DFT results

vdW-DF-cx run on rhombohedral TiNb₄C₂N₃ [R3̄m], at a pressure of 5 GPa finished: V/N = 10 A^3/atom
PBE run on trigonal Ti₄Mo₂CN [P3̄m1], at a pressure of 4 GPa finished: V/N = 13 A^3/atom
r²SCAN run on Ti5TaO10 [Amm2] finished: V/N = 12 A^3/atom
MACE-MPA-0 (machine-learned potential) run on TaNb3O8 [C2/m] finished: V/N = 12 A^3/atom
PBEsol run on tetragonal LiAsCr₄O₈ [I4̄m2], (001) biaxial strain, ε = -1% finished: V/N = 10 A^3/atom
PET-OMAD-S (machine-learned potential) run on zinc-blende GeC [F-43m], +2.4% uniaxial strain along [111] finished: V/N = 12 A^3/atom
PET-OMat-S (machine-learned potential) run on rhombohedral In₃Al₄P₃As₄ [R3m] finished: V/N = 25 A^3/atom
PET-OMAD-S+D3(BJ) (machine-learned potential) run on trigonal ordered InSe₀.₇₅S₀.₂₅ [P3m1] finished: V/N = 27 A^3/atom
PBEsol run on orthorhombic ordered PtGe₀.₅Si₀.₅ [Pmc2₁] finished: V/N = 16 A^3/atom
PBEsol run on HfZrCN [P4/mmm] finished: V/N = 12 A^3/atom
PBEsol run on Si6Ge3CSn2 [P1], +2% biaxial strain in the (010) plane finished: V/N = 21 A^3/atom
PBE run on orthorhombic PdSn₄ [Ccce] finished: V/N = 25 A^3/atom [experiment: volume 23.55 Å³/atom (diffraction)]
PBE+D3(BJ) run on trigonal Hf₂SSeTe₂ [P3m1], 40% unlike-species pairs, P3m1 ordering finished: V/N = 26 A^3/atom
PBEsol run on Ba2SrWO6 [R-3], +0.5% uniaxial strain along [0001] finished: V/N = 16 A^3/atom
PET-OMAD-S (machine-learned potential) run on monoclinic Cd₂Zn₆S₆TeSe [Pm] finished: V/N = 22 A^3/atom
PBEsol run on tetragonal ScZnAlC₂ [P4̄m2] finished: V/N = 13 A^3/atom